Simulation summary

rocksalt SrS [Fm3̄m], under 4.5 GPa pressure by LDA → hole conductivity effective mass (directional harmonic mean) 0.480 mₑ
Ba1 C1 Cd2 Te1 [P3m1] by vdW-DF-C09 → Hill shear modulus 25.31 GPa, Young's modulus (Voigt–Reuss–Hill average) 65.76 GPa, elastic stiffness coefficient c11 80.53 GPa, elastic stiffness coefficient c12 39.45 GPa, elastic stiffness coefficient c13 38.32 GPa, elastic stiffness coefficient c33 98.99 GPa
ordered ScTaAl₁.₅Ga₀.₅Si₂ [C2], (001) in-plane biaxial strain of -3% by GGA-PBEsol → density of states within about 0.4 eV of the Fermi energy 0.651 states/eV per atom
Li1 Si2 [P3̄m1] by GGA-PBE → volume per atom 18.5 Å³ per atom
ordered CdSe₀.₅Te₀.₅ [P4̄m2] by PBE0@PBE → calculated Eg (direct) 1.994 eV
spinel ZnGa2O4 [Fd-3m], +1% uniaxial strain along [111] by GFN1-xTB (tight binding) → energy relative to the unstrained structure 0.439 meV/atom, uniaxial normal stress (compression negative) 1.259 GPa
SbNbO4 [Cmmm] by GGA-PBEsol → lattice constant a 7.013 Å, b-axis lattice constant 7.127 Å, c lattice constant 3.180 Å, crystallographic density Dx 5.822 g/cm^3, mean distance to the closest neighbouring atom 2.026 Å, shortest interatomic distance involving Nb 1.948 Å [experimental value: SbNbO4 (stibiocolumbite, Pna21): density 5.728 g/cm³ (calculated from X-ray cell)]
As2 Cd1 Ge1 [Pmm2] by r²SCAN → density of states within about 0.4 eV of the Fermi energy 0.171 states/eV per atom
Cd1 O6 Sn5 [P4mm] by HSE06@PBE → calculated Eg (direct) 1.716 eV
Ba2 Hf1 O6 Ta1 [P4/mmm], -2.4% axial strain in the [001] direction by GGA-PBE → energy relative to the unstrained structure 8.614 meV/atom, uniaxial normal stress (compression negative) -8.107 GPa
Co1 Ga5 Ti1 [P4/mmm], -1% axial strain in the [001] direction by GGA-PBE → density of states within about 0.2 eV of the Fermi energy 0.428 states/eV per atom, energy relative to the unstrained structure 0.848 meV/atom, uniaxial normal stress (compression negative) -1.421 GPa
Hf1 N3 Ti1 V1 [P3m1] by GGA-PBE (remark: doubtful) → lattice constant a 3.075 Å, c lattice constant 7.375 Å, crystallographic density Dx 8.780 g/cm^3, mean distance to the closest neighbouring atom 2.140 Å, smallest first-neighbour distance of vanadium 2.105 Å, d_max from V to its first coordination shell 2.135 Å
Ni1 Si4 Ti1 [F222], under 20 GPa pressure by TPSS → calculated energy band gap 0.00 eV
Ag1 Co1 Cu1 [P3m1], (0001) in-plane biaxial strain of -3% by EAM (force field) → energy relative to the unstrained structure 19.24 meV/atom, average of the two in-plane principal stresses (tension taken as positive) -8.014 GPa
TiRuWN3 [Pm] by LDA (remark: doubtful: it includes the strain energy of another functional's geometry) → heat of formation -0.79 eV/atom
Ir3 La1 [R3̄m], under 12 GPa pressure by GGA-PBEsol → density of states within about 0.4 eV of the Fermi energy 0.865 states/eV per atom
low quartz (SiO₂), +2% axial strain in the [0001] direction by SevenNet-l3i5 (machine-learned potential) → volume per atom 13.6 Å³ per atom [experimental value: unstrained SiO2 (P3221): volume 12.58 Å³/atom (298 K, diffraction)]
Mg1 N2 Sr1 Zn1 [P2/c] by GGA-PBE → lattice constant a 6.344 Å, b-axis lattice constant 7.201 Å, c lattice constant 6.234 Å, crystallographic density Dx 4.788 g/cm^3, mean distance to the closest neighbouring atom 2.259 Å, β angle of the conventional unit cell 90.12 degrees
Na2Be3S4 [P-6m2], -1.2% biaxial strain in the (0001) plane by HSE06@PBE → calculated energy band gap 3.41 eV
Au1 Sc1 Se1 Te1 [P3m1], under 2 GPa pressure by GGA-PBE → volume per atom 27.6 Å³ per atom
Cd3 S1 Te5 Zn3 [P3m1] by r²SCAN (remark: doubtful) → c lattice constant 21.73 Å
B2 N1 P1 [R3m], ordered Pm structure with 50% unlike-atom pairs by r²SCAN (remark: doubtful: it includes the strain energy of another functional's geometry) → total-energy difference E − E(ordered R3m) 0.007 meV/atom
B2 CoAl by GGA-PBE → density of states within about 0.2 eV of the Fermi energy 0.431 states/eV per atom, average Fermi velocity 2.776 10⁵ m/s, Hill shear modulus 110.2 GPa, Young's modulus (Voigt–Reuss–Hill average) 274.9 GPa, elastic stiffness coefficient c11 281.4 GPa, elastic stiffness coefficient c12 131.1 GPa [experimental value: Young's modulus 294 GPa (B2)]
Lu1 O7 Si2 Y1 [C2], +1.6% axial strain in the [001] direction by HSE06@PBE → calculated Eg (direct) 6.674 eV